Simulation summary

We ran PBE0 on tetragonal BiOI (space group P4/nmm) and found that its a-axis lattice constant is 3.985 Å and its c-axis length is 10.071 Å. Measurements on it find a = 3.984, c = 9.128 Å (tetragonal).

We ran PBEsol on γ-CuI (space group F-43m) and found that its a-axis lattice constant is 5.944 Å. When it is measured, a = 6.1 Å (γ).

When Zr2SnC MAX phase (space group P63/mmc) is calculated with r2SCANh, the a-axis lattice constant is 3.359 Å and the c-axis length is 14.701 Å. In the lab, it shows a = 3.358 Å (powder).

We ran revPBE on D022 NbAl₃ and found that its a-axis lattice constant is 3.870 Å and its c-axis length is 8.671 Å. When it is measured, a = 3.848, c = 8.615 Å (tetragonal).

We ran PBEsol on gamma-Ag₂WO₄ (space group Fd-3m) and found that its a-axis lattice constant is 9.274 Å. When Ag2WO4 (Fd-3m) is measured, a = 9.35 Å (powder).

We ran vdW-DF3-opt2 on cubic Au1 In2 (space group Fm-3m) and found that its a-axis lattice constant is 6.626 Å. In the lab, it shows a = 6.52 Å (fluorite, 298 K).

We ran SCAN on delafossite LaCuO₂ (space group R-3m) and found that its a-axis lattice constant is 3.843 Å and its c-axis length is 16.832 Å. Experimentally, LaCuO2 (R-3m) has a = 3.83, c = 17.1 Å (diffraction).

When h-LuMnO₃ (space group P6₃cm) is calculated with BLYP, the a-axis lattice constant is 6.117 Å and the c-axis length is 11.559 Å. In experiments on it, a = 6.032, c = 11.358 Å (hexagonal, powder, XRD Rietveld refinement).

When hexagonal Fe12 O19 Sr1 (space group P6₃/mmc) is calculated with r2SCAN+U, the a-axis lattice constant is 5.901 Å and the c-axis length is 23.041 Å. As measured, it has a = 5.88, c = 23.07 Å (magnetoplumbite (M-type), 298 K).

When columbite MgNb₂O₆ is calculated with r2SCAN+rVV10, the a-axis lattice constant is 14.183 Å, the b-axis lattice constant is 5.691 Å and the c-axis length is 5.015 Å. Measurements on it find a = 14.188, b = 5.7, c = 5.033 Å (diffraction, on the paper's own axes).

When antifluorite Be₂B is calculated with RPBE, the a-axis lattice constant is 4.603 Å. Measurements on it find a = 4.67 Å (cubic).

When tetragonal B3 Cr5 (space group I4/mcm) is calculated with PBEsol, the a-axis lattice constant is 5.386 Å and the c-axis length is 9.858 Å. In experiments on it, a = 5.46 Å (B3 Cr5 type).

We ran PBE+D3 on monoclinic Co1 Li3 Mn1 Ni1 O6 (space group C2) and found that its a-axis lattice constant is 4.943 Å, its b-axis lattice constant is 8.585 Å, its c-axis length is 4.974 Å and its crystallographic angle β is 109.47 deg.

We ran RPBE on L21 Pd₂HfIn and found that its a-axis lattice constant is 6.655 Å. In the lab, Pd2HfIn (Fm-3m) shows a = 6.53 Å (L2_1 Heusler, polycrystal, powder XRD).

We ran PBE+D3 on tetragonal Cs2 Pd1 Se8 (space group I4₁/acd) and found that its a-axis lattice constant is 14.927 Å and its c-axis length is 12.866 Å.

We ran r2SCAN+rVV10 on tetragonal Cl1 Mo1 Na3 O4 (space group P4/nmm) and found that its a-axis lattice constant is 7.408 Å and its c-axis length is 5.270 Å. In the lab, it shows a = 7.494, c = 5.341 Å (296 K, diffraction).

We ran revPBE+D3 on triclinic K₂Mn(SO₄)₂·2H₂O (space group P-1) (remark: D3 may have made this false) and found that its a-axis lattice constant is 6.587 Å, its b-axis lattice constant is 7.360 Å, its c-axis length is 10.742 Å, its angle between the b and c axes is 72.72 deg, its crystallographic angle β is 74.29 deg and its γ is 69.95 deg.

We ran LDA on rock-salt EuO and found that its a-axis lattice constant is 4.904 Å. Measurements on it find a = 5.15 Å (NaCl type).

We ran MS2 on monoclinic I5 La1 O16 V1 (space group P2₁/c) and found that its a-axis lattice constant is 7.460 Å, its b-axis lattice constant is 18.042 Å, its c-axis length is 12.647 Å and its crystallographic angle β is 124.08 deg.

We ran HSEsol on hexagonal Pb3 Zr5 (space group P6₃/mcm) and found that its a-axis lattice constant is 8.522 Å and its c-axis length is 5.790 Å. Experimentally, it has a = 8.529, c = 5.864 Å (D8_8).

When Ruddlesden-Popper Ba₃Zr₂S₇ (space group P4₂/mnm) is calculated with revPBE, the a-axis lattice constant is 7.200 Å and the c-axis length is 25.644 Å. In the lab, it shows a = 7.079, c = 25.437 Å (n=2 Ruddlesden-Popper, with octahedral rotation, single crystal, single-crystal X-ray diffraction).

We ran PBE on tetragonal Ge2 Na2 Se6 Zn1 (space group I4/mcm) and found that its a-axis lattice constant is 7.975 Å and its c-axis length is 19.050 Å. Experiment gives Ge2 Na2 Se6 Zn1 (I4/mcm) a = 7.757, c = 18.734 Å (293 K, diffraction).

When orthorhombic Cd3 Cs2 Te4 (space group Ibam) is calculated with r2SCAN, the a-axis lattice constant is 6.810 Å, the b-axis lattice constant is 13.285 Å and the c-axis length is 15.742 Å. Experimentally, it has a = 6.667, b = 13.01, c = 15.39 Å (diffraction, on the paper's own axes).

We ran vdW-DF2 on chalcopyrite CuInTe₂ and found that its a-axis lattice constant is 6.498 Å and its c-axis length is 13.063 Å. When CuInTe2 (I-42d) is measured, a = 6.17 Å (298 K).

We ran r2SCAN on tetragonal Mn₂Sb (space group P4/nmm) and found that its a-axis lattice constant is 4.180 Å and its c-axis length is 6.504 Å. As measured, it has a = 4.1 Å.

When cubic N2 O6 Sr1 (space group Pa-3) is calculated with LDA, the a-axis lattice constant is 7.557 Å. In the lab, it shows a = 7.83 Å (G2_1 type, cubic).

When tetragonal Cr5 Ge3 (space group I4/mcm) is calculated with SCAN, the a-axis lattice constant is 9.635 Å and the c-axis length is 4.907 Å. When it is measured, a = 9.41, c = 4.78 Å (tetragonal).

When half-Heusler ZrNiSn (space group F-43m) is calculated with r2SCAN+D3, the a-axis lattice constant is 6.085 Å. When it is measured, a = 6.113 Å (high-resolution synchrotron powder diffraction).

We ran r2SCAN0 on CrCl2 (space group Pnnm) and found that its a-axis lattice constant is 6.052 Å, its b-axis lattice constant is 6.680 Å and its c-axis length is 3.486 Å. When it is measured, a = 6.624, b = 5.974, c = 3.488 Å (X-ray powder diffraction, on the paper's own axes).

We ran revPBE on monoclinic In2 Na2 S6 Si1 (space group Cc) and found that its a-axis lattice constant is 12.294 Å, its b-axis lattice constant is 8.171 Å, its c-axis length is 12.630 Å and its crystallographic angle β is 107.62 deg.

We ran RPBE on AlB2-type HoB₂ and found that its a-axis lattice constant is 3.304 Å and its c-axis length is 3.857 Å. When it is measured, a = 3.273 Å (AlB2 type).

When hexagonal P₄O₁₀ is calculated with vdW-DF2, the a-axis lattice constant is 10.200 Å and the c-axis length is 13.712 Å. Measurements on it find a = 10.31, c = 13.3 Å (M-P2O5 (molecular lattice, P4O10 molecules), single crystal, X-ray diffraction).